DFT results

formula	symmetry	method	calculated bandgap energy [eV]	experiment
TlF3 (thallium(III) fluoride)	No. 62	DD-r2SCANH with spin-orbit coupling	4.8	-
CsICl2 (cesium dichloroiodide)	No. 166	r2SCAN+rVV10	2.5	-
Cu2CdSiSe4	Pmn21	DD-r2SCANH with spin-orbit coupling	1.6	-
TiGeO4	No. 65	G0W0 with spin-orbit coupling	3.2	-
HfTa3Ga2	P4/mmm	DFT (r2SCAN)	0.0	-
Cu2ZnSnTe2Se2	No. 5	hybrid DFT (HSE06)	0.6	-
BaAgP	P63/mmc	DD-r2SCANH with spin-orbit coupling	0.8	-
Tl23CuMg4Cl32	No. 65	HSEsol	2.9	-
Ag16In15AsSe16S16	C2	DFT (r2SCAN)	0.7	-
PbHgB4C16N16	P-3m1	HSE06+D3	6.0	-
Cu2MgSiTe2S2	No. 5	hybrid DFT (HSE06)	2.2	-
HgZn2Te3	No. 9	hybrid DFT (HSE06)	1.4	-
Ni2AuSn4	R-3m	r2SCAN+rVV10	0.0	-
delafossite AgFeO2	R-3m	hybrid DFT (HSE06)	2.2	optical gap = 1.82 eV (3-layer polytype, powder, diffuse reflectance)
Gd2USe5	No. 62	hybrid DFT (HSE06)	1.6	-
Mo4Cr	No. 87	DFT (r2SCAN)	0.0	-